Simulation summary

HSE gives Ba₂La₄S₇O (R3m) a calculated Eg of 3.45 eV.
DFT-LDA predicts that famatinite-type Cu₃AsSe₄ has an E_form of -0.01 eV/atom. As measured, it has a formation enthalpy of -150 kJ/mol (at 298 K, by electromotive force measurements).
HSE predicts that Pt2PdB (Imma) has an average volume per atom of 13.5 Å³ per atom.
GGA-PBEsol predicts that Zr₂SiGeO₈ (I4̄m2) has an E_form of -2.94 eV/atom.
Stillinger-Weber (force field) gives Cd2HgS2Te (Imm2) an average volume per atom of 27.6 Å³ per atom.
r²SCAN gives K5BrI4 (I4/mmm) an E_form of -1.87 eV/atom.
BEEF-vdW gives YNi₃Cu₂ (P6/mmm) an E_form of -0.28 eV/atom.
MACE-MPA-0 (machine-learned potential) predicts that Rh₅Ni (P4/mmm) (external pressure of 4 GPa) has an average volume per atom of 13.5 Å³ per atom.
HSE gives CrGeSTe (R3̄m) (remark: doubtful: it relaxed to a cell whose proportions differ from the given one's by over 8%) an average volume per atom of 22.7 Å³ per atom.
r²SCAN gives Sr2TaNbF14 (Pm) (-1.5% biaxial strain in the (001) plane) a strain energy Es of 2.056 meV atom⁻¹ and a mean in-plane normal stress in the tension-positive convention of -1.684 GPa.
GGA-PBEsol gives YPdAs (F4̄3m) a B0 of 106 GPa.
SCAN+rVV10 predicts that KCuS (Pnma) (remark: doubtful) has a reciprocal of the direction-averaged inverse hole effective mass of 0.976 m0.